First-principles data

| Compound | Symmetry | Case | Functional | Remark | Result | measured |
|---|---|---|---|---|---|---|
| ScIn₂AlO₆ | R3 | - | MACE-MPA-0 (machine-learned potential) | - | volume 11.7 Å³/atom | - |
| Co₃NiSi₈ | Pmmm | under uniaxial strain of +3% in the [001] direction | GFN1-xTB (tight binding) | - | volume 14.0 Å³/atom | - |
| ordered Ge₀.₅Si₀.₅O₂ | I4̄ | - | LDA | - | calculated band gap 4.68 eV | - |
| Pb3ZrTi2O9 | P4/mmm | - | HSE06 | doubtful: the k-points may have missed a band edge, or a crossing of bands | calculated band gap 2.86 eV | - |
| MoSb | Pm3̄m | - | r2SCAN | - | volume 18.0 Å³/atom | - |
| Ge2BiSbTe5 | R3m | - | optB88-vdW | - | volume 33.4 Å³/atom | - |
| CuZnO₂ | R3m | - | r2SCAN | doubtful: it includes the strain energy of another functional's geometry | formation energy -1.07 eV/atom | - |
| Sn4S5Se3 | Cm | -2.4% biaxial strain in the (001) plane | PBEsol | - | longest distance from Sn to its first shell of neighbours 2.691 Å; strain normal to the (001) plane 1.020 % | - |
| Zr₃CN | R3̄ | - | PBEsol | - | bulk modulus 198 GPa | - |
| InTe | - | sheet, on the lattice of InSe | PBEsol | - | electron affinity 3.83 eV | - |
| HgZnSeTe | R3m | under uniaxial strain of +2% in the [112̄0] direction | LDA | - | calculated band gap 0.00 eV | - |
| CsKAgSbCl₆ | F4̄3m | - | r2SCAN | - | formation energy -1.46 eV/atom | - |
| ordered PtGe₀.₁₂₅Si₀.₈₇₅ | Pm | - | LAK | - | density of states within about 0.4 eV of the Fermi level 0.231 states/eV per atom | - |
| 4H-ZnS | - | - | PBE+D3(BJ) | - | lowest optical phonon at the zone centre (negative if imaginary) 58.08 cm⁻¹ | - |
| rocksalt PbSe | - | - | r2SCAN | - | volume 29.5 Å³/atom | volume = 28.45 Å³/atom (120 K, diffraction) |
| Mn₃Fe₄CdO₁₂ | C2/m | - | r2SCAN | - | magnetic moment 0.18 μB/atom | - |
| PdHfO3 | R-3 | - | PET-OMat-S (machine-learned potential) | - | volume 12.8 Å³/atom | - |
| WMoS4 | - | sheet, -1% uniaxial strain in its plane, at right angles to a shortest lattice vector | PBEsol | - | hole mass (harmonic mean over directions) 0.494 m_e; energy relative to the unstrained cell 1.527 meV/atom; uniaxial stress, positive in tension -1.512 N/m | - |
| ordered ZnS₀.₂₅Se₀.₇₅ | Cm | - | PBE0@PBE | - | calculated band gap 3.26 eV | - |
| Co₂Cu₃ | R3̄m | +1% equibiaxial strain in (0001), other strain components zero | MEAM (force field) | - | energy relative to the unstrained cell 2.928 meV/atom; mean in-plane stress, positive in tension 3.924 GPa | - |
| Ti₂ZrN₃ | I4/mmm | - | PBEsol | - | density of states within about 0.2 eV of the Fermi level 0.373 states/eV per atom | - |
| tetragonal SrHfO₃ | - | +4.5% (001) biaxial strain | r2SCAN | - | calculated band gap 4.32 eV | unstrained SrHfO3 (cubic perovskite, Pm-3m): band gap = 6.1 eV |
| ordered Ga₀.₅Al₀.₅Sb | Cm | under uniaxial strain of +3% in the [010] direction | PBE | - | energy relative to the unstrained cell 5.845 meV/atom; uniaxial stress, positive in tension 2.129 GPa | - |
| cubic Ni₄N | - | -1% (110) biaxial strain | LDA | - | density of states within about 0.2 eV of the Fermi level 1.533 states/eV per atom; spin polarisation near the Fermi level -31.02 %; largest spin moment on one atom 0.549 μB; energy relative to the unstrained cell 1.948 meV/atom; mean in-plane stress, positive in tension -3.092 GPa | - |
| OsPAs | Pmn2₁ | 4 GPa | GW (G0W0@PBE) | - | calculated band gap 1.04 eV | - |
| Ni₆MgAlC₂ | P4/mmm | +3% (001) biaxial strain | PBE | - | density of states within about 0.2 eV of the Fermi level 0.570 states/eV per atom; energy relative to the unstrained cell 20.89 meV/atom; mean in-plane stress, positive in tension 9.550 GPa | - |
| Sc2BiAlO6 | R3 | +6.75% shear strain between [11-20] and [0001] | PBE | - | electron effective mass 0.90 m_e | - |
| ordered PdGe₀.₂₅Si₀.₇₅ | Pm | - | RPBE | - | density of states within about 0.2 eV of the Fermi level 0.254 states/eV per atom | - |
| rutile SnO₂ | - | - | PET-MAD-S 1.6 (machine-learned potential) | - | lowest optical phonon at the zone centre (negative if imaginary) 118.8 cm⁻¹ | - |
| Al2BP3 | P3m1 | - | rev-vdW-DF2 | - | electron effective mass 0.35 m_e | - |
| YSc₂Ga₂N₅ | R3m | - | r2SCAN | - | hole mass (harmonic mean over directions) 0.664 m_e | - |
| InAl₂As₃ | P3m1 | -2% (0001) biaxial strain | GFN1-xTB (tight binding) | - | energy relative to the unstrained cell 6.033 meV/atom; mean in-plane stress, positive in tension -2.115 GPa | - |